{"formula": "NaCl-type barium monoselenide", "case": "-1% uniaxial deformation along [110]", "xc": "PBEsol+SOC", "orientationally averaged effective hole mass (harmonic average) [m0]": 0.399}
{"formula": "layered LiCoO2", "sg": "R-3m", "case": "-3% biaxial strain in the (10-10) plane, other dimensions held", "xc": "WC", "remark": "doubtful", "orientationally averaged effective hole mass (harmonic average) [m0]": 3.550}
{"formula": "sodium monoxide (Na2O)", "sg": "Fm-3m", "xc": "PBEsol+SOC", "remark": "doubtful", "orientationally averaged effective hole mass (harmonic average) [m0]": 1.389}
{"formula": "3C-carborundum", "sg": "F-43m", "case": "-3% uniaxial deformation along [001]", "xc": "LDA", "orientationally averaged effective hole mass (harmonic average) [m0]": 0.505, "strain-induced change in total energy [meV atom⁻¹]": 9.151, "σ (uniaxial, tension positive) [GPa]": -9.365, "experiment": "unstrained SiC (3C, F-43m): hole mass = 0.45 m_e"}
{"formula": "KRbTe", "sg": "F-43m", "xc": "LDA", "remark": "doubtful", "orientationally averaged effective hole mass (harmonic average) [m0]": 2.031}
{"formula": "boron nitride (BN)", "sg": "P-6m2", "case": "(0001) in-plane biaxial strain of -4.5%, no out-of-plane cell relaxation", "xc": "r²SCAN", "remark": "doubtful", "orientationally averaged effective hole mass (harmonic average) [m0]": 0.883}
{"formula": "AlGaO3", "sg": "R3m", "xc": "LDA", "remark": "doubtful: it relaxed to a cell whose proportions differ from the given one's by over 8%", "orientationally averaged effective hole mass (harmonic average) [m0]": 0.759}
{"formula": "CaMg2Bi2", "sg": "P-3m1", "case": "at 1 GPa", "xc": "GGA-PBEsol", "orientationally averaged effective hole mass (harmonic average) [m0]": 0.105, "VRH shear modulus G [GPa]": 25.13, "Hill-averaged Young's modulus [GPa]": 62.92, "elastic stiffness coefficient c11 [GPa]": 77.58, "elastic stiffness coefficient c12 [GPa]": 29.61, "experiment": "CaMg2Bi2 (P-3m1) at ambient pressure: hole mass = 0.46 m_e (single crystal, density-of-states mass from room-temperature Seebeck and Hall data)"}
{"formula": "zinc-blende aluminum monophosphide", "case": "at 8 GPa", "xc": "rSCAN", "orientationally averaged effective hole mass (harmonic average) [m0]": 0.376}
{"formula": "ScGaAl2N4", "sg": "P4mm", "xc": "r²SCAN", "orientationally averaged effective hole mass (harmonic average) [m0]": 0.353}
{"formula": "CaZn2P2", "sg": "P-3m1", "xc": "GGA-PBE", "orientationally averaged effective hole mass (harmonic average) [m0]": 0.224}
{"formula": "CuPt-ordered GaInP2", "xc": "PW91", "orientationally averaged effective hole mass (harmonic average) [m0]": 0.132}
{"formula": "InBN2", "sg": "P-4m2", "xc": "WC", "orientationally averaged effective hole mass (harmonic average) [m0]": 0.290}
{"formula": "AlBAs2", "sg": "P-4m2", "case": "+2% biaxial strain in the (001) plane, other dimensions held", "xc": "PBEsol+SOC", "orientationally averaged effective hole mass (harmonic average) [m0]": 0.199}
{"formula": "cubic sodium monosulfide", "case": "at 4 GPa", "xc": "LDA (VWN)", "remark": "doubtful", "orientationally averaged effective hole mass (harmonic average) [m0]": 0.910}
{"formula": "antifluorite dilithium selenide", "sg": "Fm-3m", "case": "(001) in-plane biaxial strain of +1.5%, no out-of-plane cell relaxation", "xc": "GGA-PBEsol", "orientationally averaged effective hole mass (harmonic average) [m0]": 0.567, "strain-induced change in total energy [meV atom⁻¹]": 2.028, "avg. in-plane stress (+ = tension) [GPa]": 1.235}
{"formula": "AlInScN3", "sg": "P3m1", "xc": "r²SCAN", "orientationally averaged effective hole mass (harmonic average) [m0]": 0.709}
{"formula": "zinc monoselenide (ZnSe)", "sg": "F-43m", "case": "lattice fixed to that of ZnS", "xc": "GGA-PBEsol", "orientationally averaged effective hole mass (harmonic average) [m0]": 0.249, "experiment": "unstrained ZnSe (zincblende, F-43m): hole mass = 0.6 m_e (300 K)"}
{"formula": "rock-salt CaO", "sg": "Fm-3m", "case": "at 12 GPa", "xc": "LDA", "orientationally averaged effective hole mass (harmonic average) [m0]": 0.771, "VRH shear modulus G [GPa]": 103.6, "Hill-averaged Young's modulus [GPa]": 261.1, "elastic stiffness coefficient c11 [GPa]": 380.4, "elastic stiffness coefficient c12 [GPa]": 81.38, "experiment": "CaO (Fm-3m) at ambient pressure: Young's modulus = 200 GPa (ceramic), C11 = 226 GPa; CaO (rock salt, Fm-3m) at ambient pressure: shear modulus = 74 GPa (273 K, Hill average of single-crystal constants, ultrasonic pulse), C12 = 57.81 GPa (298 K, sound velocities)"}
{"formula": "zinc-blende gallium monophosphide", "sg": "F-43m", "xc": "MS2", "orientationally averaged effective hole mass (harmonic average) [m0]": 0.233, "experiment": "hole mass = 0.6 m_e (weighted average)"}
{"formula": "InAlPAs", "sg": "Pmm2", "case": "-1.5% biaxial strain in the (001) plane, other dimensions held", "xc": "GGA-PBEsol", "orientationally averaged effective hole mass (harmonic average) [m0]": 0.191, "strain-induced change in total energy [meV atom⁻¹]": 5.639, "avg. in-plane stress (+ = tension) [GPa]": -2.518}
{"formula": "Li8TeS3", "sg": "Pm-3m", "xc": "GGA-PBEsol", "orientationally averaged effective hole mass (harmonic average) [m0]": 0.603, "VRH shear modulus G [GPa]": 28.11, "Hill-averaged Young's modulus [GPa]": 67.28, "highest Γ-point phonon frequency of the simulation cell [cm^-1]": 508.3, "mixing energy relative to Li2S and Li2Te in the Fm-3m structure [meV atom⁻¹]": 35.51, "νH": 0.197}
{"formula": "beta-sodium azide", "case": "at 5 GPa", "xc": "r²SCAN", "orientationally averaged effective hole mass (harmonic average) [m0]": 1.843}
{"formula": "zinc-blende aluminium arsenide", "sg": "F-43m", "case": "+1% uniaxial deformation along [001], cell otherwise fixed", "xc": "GGA-PBEsol", "orientationally averaged effective hole mass (harmonic average) [m0]": 0.224, "strain-induced change in total energy [meV atom⁻¹]": 0.742, "σ (uniaxial, tension positive) [GPa]": 1.073}
{"formula": "AgZnPS4", "sg": "I-4", "xc": "GGA-PBE", "orientationally averaged effective hole mass (harmonic average) [m0]": 0.739}
{"formula": "InScN2", "sg": "R-3m", "xc": "GGA-PBEsol", "orientationally averaged effective hole mass (harmonic average) [m0]": 0.400, "VRH shear modulus G [GPa]": 110.1, "Hill-averaged Young's modulus [GPa]": 278.3, "elastic stiffness coefficient c11 [GPa]": 386.8, "elastic stiffness coefficient c12 [GPa]": 114.5}
{"formula": "sphalerite zinc telluride", "case": "(001) plane strained biaxially by -1%", "xc": "LDA", "orientationally averaged effective hole mass (harmonic average) [m0]": 0.182, "strain-induced change in total energy [meV atom⁻¹]": 1.268, "avg. in-plane stress (+ = tension) [GPa]": -0.751, "experiment": "unstrained ZnTe (F-43m): hole mass = 0.6 m_e (300 K)"}
{"formula": "sphalerite-type cadmium(II) telluride", "case": "(001) plane strained biaxially by +0.5%", "xc": "PW91", "orientationally averaged effective hole mass (harmonic average) [m0]": 0.144, "experiment": "unstrained CdTe (F-43m): hole mass = 0.63 m_e"}
{"formula": "β-cristobalite-type GeO2", "sg": "I-42d", "xc": "GGA-PBE", "remark": "doubtful", "orientationally averaged effective hole mass (harmonic average) [m0]": 5.297}
{"formula": "ZnH2O2", "sg": "P-3m1", "xc": "GLLB-SC", "remark": "doubtful", "orientationally averaged effective hole mass (harmonic average) [m0]": 1.295}
{"formula": "potassium bismuth disulfide (KBiS2)", "sg": "R-3m", "xc": "GGA-PBEsol", "remark": "doubtful", "orientationally averaged effective hole mass (harmonic average) [m0]": 1.649}
{"formula": "CaMg2Sb2", "sg": "P-3m1", "case": "-1% biaxial strain in the (0001) plane", "xc": "mBJ", "orientationally averaged effective hole mass (harmonic average) [m0]": 0.283}